DFT results

Calculations on MnAg$_{3}$Zn$_{4}$ (space group P4/mmm, tetragonal) with r2SCAN yield a magnetic moment of 0.46 μB/atom.

Calculations on C$_{32}$H$_{32}$N$_{2}$ (space group P$\bar{1}$, triclinic) with r2SCAN + spin-orbit coupling yield a valence spin splitting of 0.00 meV, a valence spin splitting coefficient α of 0.00 eV Å, a conduction spin splitting of 0.00 meV and a conduction spin splitting coefficient α of 0.00 eV Å.

Calculations on Pd2HfIn (space group Fm-3m) with r2SCAN yield a reflectance (450 nm) of 37 %, a reflectance (550 nm) of 31 %, a reflectance (633 nm) of 49 % and a reflectance (650 nm) of 53 %.

With HSE06, we obtain for CeBr$_{3}$ (space group P6$_{3}$/m, hexagonal) a theoretical band gap of 4.32 eV. Experimentally, CeBr3 (P63/m) has an optical gap of 3.6 eV (film, lowest absorption peak).

With r2SCAN, we obtain for HfNbRu$_{2}$ (space group P4/mmm, tetragonal) a field gradient Vzz (Hf) of -0.92 ×10²¹ V/m², a field gradient's asymmetry (Hf) of 0.00, a quadrupole coupling size (Hf) of 74.6 MHz, a highest NQR line (Hf) of 16.0 MHz, a field gradient Vzz (Nb) of 0.47 ×10²¹ V/m² and a field gradient's asymmetry (Nb) of 0.00.

Calculations on TiTe (space group Pnma) with r2SCAN yield an electrons per atom (filled shells, Ti 3d) of 3.0, a band centre from the Fermi level (filled shells, Ti 3d) of -1.56 eV, an electrons per atom (filled shells, Te 5s) of 1.7, a band centre from the Fermi level (filled shells, Te 5s) of -12.26 eV, an electrons per atom (filled shells, Te 5p) of 4.5 and a band centre from the Fermi level (filled shells, Te 5p) of -4.00 eV.

With r2SCAN, we obtain for ruthenium-99 Mössbauer spectra of Ac$_{3}$RuO$_{6}$(BO$_{3}$) (space group P6$_{3}$, hexagonal) an isomer shift against Ru metal (Ru) of 0.27 mm/s, a quadrupole coupling (Ru) of -1.16 mm/s, a field gradient Vzz (Ru) of -15.0 ×10²¹ V/m² and a field gradient's asymmetry (Ru) of 0.26.

With r2SCAN, we obtain for Ni$_{4}$Fe$_{4}$PdS$_{8}$ (space group F$\bar{4}$3m, cubic) a Curie Weiss temperature of -1890 K.

With r2SCAN+rVV10, we obtain for demicheleite-(Br) (BiSBr) an elastic constant (C44) of 20.4 GPa, an elastic constant (C55) of 14.2 GPa and an elastic constant (C66) of 8.9 GPa.

Calculations on TaRhPt$_{3}$ (space group C2/c, monoclinic) with r2SCAN yield an absorption of a small sphere in water (400 to 700 nm) of 9.2 μm²/μm³ and an absorption of a small sphere in water (700 to 1350 nm) of 4.1 μm²/μm³.

With r2SCAN, we obtain for Sc$_{6}$Au$_{2}$ON (space group Fm$\bar{3}$m, cubic) a formation energy of -1.53 eV/atom.

Calculations on YRuGa$_{3}$ (space group Pm$\bar{3}$m, cubic) with r2SCAN yield a permittivity at 633 nm (ε1) of 3.1 and a permittivity at 633 nm (ε2) of 25.

Calculations on C$_{18}$H$_{17}$N$_{3}$O (space group P2$_{1}$, monoclinic) with r2SCAN+rVV10 yield a mean Bader basin volume (C) of 10.0 Å³, a mean Bader basin volume (H) of 6.3 Å³, a mean Bader basin volume (O) of 16.8 Å³ and a mean Bader basin volume (N) of 14.5 Å³.

Calculations on Cs2SrThO4 (space group P2/m) with r2SCAN yield a theoretical least direct gap with spin-orbit coupling of 2.66 eV.

With r2SCAN, we obtain for LiSrSnN (space group I4mm, tetragonal) a unscreened plasma energy of free electrons of 4.36 eV, a least unscreened plasma energy over polarisations of 1.52 eV, a lowest plasmon of 2.13 eV, a width of clear window above plasmon of 0.00 eV, a sunlight absorbed by an opaque piece of 50 % and a daylight through a 10 nm film of 61 %.

Calculations on CaTeO$_{3}$·H$_{2}$O (space group P2$_{1}$/c, monoclinic) with r2SCAN+rVV10 yield an electrons per atom (filled shells, H 1s) of 0.4, a band centre from the valence band top (filled shells, H 1s) of -6.85 eV, an electrons per atom (filled shells, Te 5s) of 1.3, a band centre from the valence band top (filled shells, Te 5s) of -7.63 eV, an electrons per atom (filled shells, Te 5p) of 2.0 and a band centre from the valence band top (filled shells, Te 5p) of -3.70 eV.